Computed values

r2SCAN run on cubic CaAg2In (Fm-3m, No. 225), at 6 gigapascals finished: average volume per atom = 19.8 Å3/atom
HSE06 run on CdHg2ZnS3Se (Pm) finished: average volume per atom = 25.0 Å3/atom
LDA run on monoclinic ordered BaMgTe0.5Se1.5 (Pm, No. 6) finished: directional harmonic mean hole mass ⟨1/m_h*⟩⁻¹ = 0.290 m0, mixing energy relative to BaMgTe2 and BaMgSe2 in the R3m structure = 8.060 meV/atom
SOGGA11 run on Cu2ZrBi2 (P-3m1) (remark: doubtful: it relaxed to a cell whose proportions differ from the given one's by over 8%) finished: single-crystal elastic constant C33 = 65.77 GPa, single-crystal elastic constant C44 = 21.79 GPa, polycrystalline Poisson's ratio ν (Hill average) = 0.371, aggregate compressional wave velocity V_P = 3.182 km s⁻¹, S-wave velocity of the polycrystalline material = 1.440 km s⁻¹, Θ_D (elastic) = 170.3 K
PBEsol run on ZrPd3 (I4/mmm) finished: formation energy from the elements = -0.80 eV per atom; vs measured: ZrPd3 (P63/mmc): formation enthalpy = -337.6 kJ/mol (powder, direct synthesis calorimetry)
PBEsol run on hexagonal FrMnBr3 (P63/mmc, No. 194) (remark: not the ground state; doubtful) finished: directional harmonic mean hole mass ⟨1/m_h*⟩⁻¹ = 1.141 m0
MACE-MPA-0 (machine-learned potential) run on tetragonal TiNb2Sb (P42/mmc, No. 131) finished: formation energy from the elements = -0.33 eV per atom
PET-MAD-S 1.6+D3(BJ) (machine-learned potential) run on tetragonal BaSiClF5 (I4mm, No. 107) (remark: doubtful: the cell and its end members may not have kept one structure) finished: mixing energy relative to BaSiF6 and BaSiCl6 in the Fm-3m structure = -22.31 meV/atom